chalcostibite copper antimony disulphide (Pnma), -3.6% uniaxial strain parallel to [010] by HSE06 hybrid DFT → lattice constant a 6.085 Å, lattice constant b 3.665 Å, c 14.79 Å, ρ_calc 5.024 g/cc, mean nearest-neighbour distance 2.342 Å, minimum first-shell coordination distance d_min of Sb 2.427 Å [observed: CuSbS2 (Pnma): a = 6.018, b = 3.796, c = 14.495 Å (diffraction, on the paper's own axes); unstrained CuSbS2 (chalcostibite, Pnma): density = 4.95 g/cm³]
Ba₂SrAl₂SnO₉ (P3̄m1), biaxial ε_∥ = +1.5%, (0001) plane by r2SCAN meta-GGA → lattice constant a 5.682 Å, c 6.781 Å, ρ_calc 5.947 g/cc, mean nearest-neighbour distance 2.116 Å, minimum first-shell coordination distance d_min of O 1.937 Å, longest center-to-vertex distance in the O coordination polyhedron 2.077 Å
MnW₅ (Cmmm), without spin polarization by GGA-PBEsol → lattice constant a 4.386 Å, lattice constant b 13.10 Å, c 3.109 Å, ρ_calc 18.11 g/cc, mean nearest-neighbour distance 2.652 Å
tetragonal strontium tin oxide, biaxial ε_∥ = -3%, (001) plane by HSE06 hybrid DFT → lattice constant a 5.505 Å, c 8.404 Å, ρ_calc 6.632 g/cc, mean nearest-neighbour distance 2.135 Å, minimum first-shell coordination distance d_min of O 2.004 Å, longest center-to-vertex distance in the O coordination polyhedron 2.101 Å [observed: unstrained SrSnO3 (orthorhombic, Pnma): density = 6.56 g/cm³ (powder, X-ray density)]
PtNi7 (Cmmm) by GGA-PBEsol → lattice constant a 5.008 Å, lattice constant b 9.996 Å, c 3.527 Å, ρ_calc 11.40 g/cc, mean nearest-neighbour distance 2.450 Å, minimum first-shell coordination distance d_min of Ni 2.430 Å
ordered Hf₀.₅Ti₀.₅Ag₅ (I4/mmm), +0.5% uniaxial strain parallel to [001] by r2SCAN meta-GGA → lattice constant a 4.131 Å, c 24.70 Å, ρ_calc 10.28 g/cc, mean nearest-neighbour distance 2.901 Å, minimum first-shell coordination distance d_min of Ag 2.889 Å, longest center-to-vertex distance in the Ag coordination polyhedron 2.949 Å
La₄H₁₁F (Cm) by r2SCAN meta-GGA → lattice constant a 16.00 Å, lattice constant b 3.982 Å, c 6.907 Å, ρ_calc 4.898 g/cc, mean nearest-neighbour distance 2.292 Å, β (conventional cell) 115.5 deg
TiSnPtTe6 (Cm), -1.2% biaxial strain in the (010) plane by r2SCAN+rVV10 → lattice constant a 14.91 Å, lattice constant b 4.019 Å, c 8.982 Å, ρ_calc 7.243 g/cc, mean nearest-neighbour distance 2.750 Å, minimum first-shell coordination distance d_min of Sn 2.882 Å